| Crystal | Symmetry | Case | Method | Result | measured |
|---|---|---|---|---|---|
| magnesium tellurite | P1 | - | r²SCAN+rVV10 | theoretical least direct gap 3.67 eV | - |
| LaNaO6Zr2 | Imm2 | - | r2SCAN | density 5.41 g/cm³; energy above competing phases 42 meV/atom; cohesive energy 6.80 eV/atom | - |
| GeMo2PbS6 | Pc | - | r²SCAN+rVV10 | energy of formation -0.76 eV/atom | - |
| lithium chromate | I-42m | - | PBE | volume 13.1 Å³/atom | Li2CrO4 (R-3): volume 12.68 Å³/atom (diffraction) |
| N2O7S5 | P1 | spin-paired calculation | r²SCAN+D4 | volume 16.8 Å³/atom | - |
| LuTaO4 | P21/c | no spin | r2SCAN | density 10.46 g/cm³; cohesive energy 7.41 eV/atom | LuTaO4 (phase not stated): density 9.75 g/cm³ |
| MgIn2S4 | P-3m1 | - | r²SCAN+rVV10 | volume 23.7 Å³/atom | MgIn2S4 (Fd-3m): volume 21.80 Å³/atom (diffraction) |
| AgAsFe2O6 | Fdd2 | - | PBE | energy of formation -1.07 eV/atom | - |
| BaNaSb | P4/nmm | - | r2SCAN | volume 35.6 Å³/atom | - |
| IrOs2TaTi2 | P-3m1 | - | PBE | net moment 0.00 μB/atom | - |
| CoCrO7P | P21 | element: Li | r²SCAN+U | mean binding energy of Li in the voids 4.77 eV; mean voltage on filling with Li 4.77 V; swelling on filling with Li 3.1 %; Li atoms taken up per formula unit 1; energy above rivals once filled with Li 13 meV per atom | - |
| Ba3H3O | P-31m | - | r²SCAN+rVV10 | largest atomic moment 0.04 μB; magnetisation 0.07 T; size of the spin polarisation at Fermi level 100 %; lead of parallel spins over the best other order 53.3 meV per magnetic atom | - |
| GeNiO6Te | R3 | - | r2SCAN | volume 10.6 Å³/atom | - |
| BaGa2Te4 | P4/nbm | - | r²SCAN+rVV10 | energy of formation -0.93 eV/atom | - |
| AgCl4Cu | P-1 | - | r²SCAN+rVV10 | density 3.81 g/cm³; energy above competing phases 4 meV/atom; cohesive energy 2.78 eV/atom | - |
| Al3F13K2Tl2 | P21/m | - | r²SCAN+rVV10 | density 4.65 g/cm³; energy above competing phases 23 meV/atom | - |
| CsPaSe3 | Pm-3m | - | r²SCAN+rVV10 | volume 33.2 Å³/atom | - |
| Cs3V4F12 | R3m | - | r²SCAN+U | splitting of the conduction edge between the spins 0.00 eV | - |
| bismuth nickel manganese oxide | R3 | - | r²SCAN+U fit to orders | magnon bandwidth by the fit to orders 104 meV; Curie-Weiss temperature by the fit to orders 195 K; spin-wave stiffness by the fit to orders 87 meV Å² | Bi2NiMnO6 (monoclinic double perovskite, C2): Curie-Weiss temperature 140 K (ceramic, approximate, at 10 kOe) |
| GeMoRu | Pnma | spin-paired calculation | r2SCAN | volume 14.7 Å³/atom | - |
| CaCsLiTe2 | I-4m2 | - | HSEsol | volume 37.4 Å³/atom | - |
| As3LaMg3 | R3m | - | r2SCAN | density 4.37 g/cm³; energy above competing phases 32 meV/atom; cohesive energy 3.59 eV/atom | - |
| iron orthogermanate | Fd-3m | - | PBE | density 5.46 g/cm³; energy above competing phases 82 meV/atom; cohesive energy 4.95 eV/atom; states at Fermi level 0.54 per eV per atom | density 5.51 g/cm³ (spinel, X-ray density, natural brunogeierite) |
| AgH2KO2 | C2/m | - | HSE06 | energy of formation -0.97 eV/atom | - |